Computed values

## Ag₂LiSbSe₄ [I-42m, #121]
WC results
remark: doubtful: it includes the strain energy of another functional's geometry
heat of formation: -0.27 eV/atom

## lead monosulfide (PbS) [I4/mmm, #139]
DFT (LDA) results
heat of formation: -0.62 eV/atom
experiment: PbS (galena, Fm-3m): formation enthalpy = -24 kcal/mol, or -0.52 eV/atom (298 K)

## Co4Fe2PtNi3 [P4mm]
MACE-MPA-0 (machine-learned potential) results
remark: doubtful: it relaxed to a cell whose proportions differ from the given one's by over 8%
heat of formation: 0.03 eV/atom

## K₂CaPbI₆ [Fm-3m, #225]
MS-B86bl results
remark: doubtful: it includes the strain energy of another functional's geometry
heat of formation: -1.25 eV/atom

## Ru₉Ni [P-6m2, #187]
LAK results
remark: doubtful: it includes the strain energy of another functional's geometry
heat of formation: 0.06 eV/atom

## Ti₄CrFe₃ [P4/mmm, #123]
PET-OMat-S (machine-learned potential) results
heat of formation: -0.30 eV/atom

## Sr₂TaZrO₆ [R-3, #148]
WC results
remark: doubtful: it includes the strain energy of another functional's geometry
heat of formation: -3.16 eV/atom

## AuZn₂Pb [P4/mmm, #123]
PET-OMAD-S (machine-learned potential) results
heat of formation: 0.00 eV/atom

## GeBi₆Te₁₀ [R-3m, #166]
rev-vdW-DF2 results
heat of formation: -0.21 eV/atom
experiment: formation enthalpy = -312.8 kJ/mol (powder, 298 K, EMF of concentration cells)

## TiV₄Cr [F-43m, #216]
PET-OMat-S (machine-learned potential) results
heat of formation: 0.14 eV/atom

## FeNi₂ [P-3m1, #164]
DFT-PBEsol results
heat of formation: -0.01 eV/atom

## BePb₄SSe₄ [I4/m, #87]
PET-MAD-S 1.6 (machine-learned potential) results
heat of formation: -0.55 eV/atom

## CoNi₅Te₈ [F-43m, #216]
DFT-HSE06 results
remark: doubtful: it includes the strain energy of another functional's geometry
heat of formation: -0.20 eV/atom

## V₃NiS₆ [R-3, #148]
DFT-PBEsol results
heat of formation: -0.92 eV/atom

## PdRu₅Ge₃ [Amm2, #38]
DFT-r2SCAN results
heat of formation: -0.02 eV/atom

## MgAg₆Al [P4/mmm, #123]
WC results
heat of formation: -0.13 eV/atom

## Pd₂AgCu₃ [I4/mmm, #139], I4/mmm order with 67% unlike pairs
MACE-MPA-0 (machine-learned potential) results
heat of formation: -0.07 eV/atom

## VW [Pm-3m, #221]
DFT-PBEsol results
heat of formation: -0.08 eV/atom

## TaWCoAl₆ [P2, #3]
PET-OMat-S (machine-learned potential) results
heat of formation: -0.14 eV/atom

## Cd₂HfZrN₄ [Imma, #74], Imma order with 62% unlike pairs
PET-OMAD-S (machine-learned potential) results
heat of formation: -0.77 eV/atom

## InAlAsSb [P4/mmm, #123]
optB88-vdW results
heat of formation: -0.03 eV/atom

## Ti6NbAl5 [P2/m]
AM05 results
remark: doubtful: it includes the strain energy of another functional's geometry
heat of formation: -0.34 eV/atom

## Ag2SnSSe2 [Cmc21]
rSCAN results
remark: doubtful: it includes the strain energy of another functional's geometry
heat of formation: -0.30 eV/atom

## RuNb₃C₂N₂ [P3m1, #156]
DFT-PBEsol results
heat of formation: -0.47 eV/atom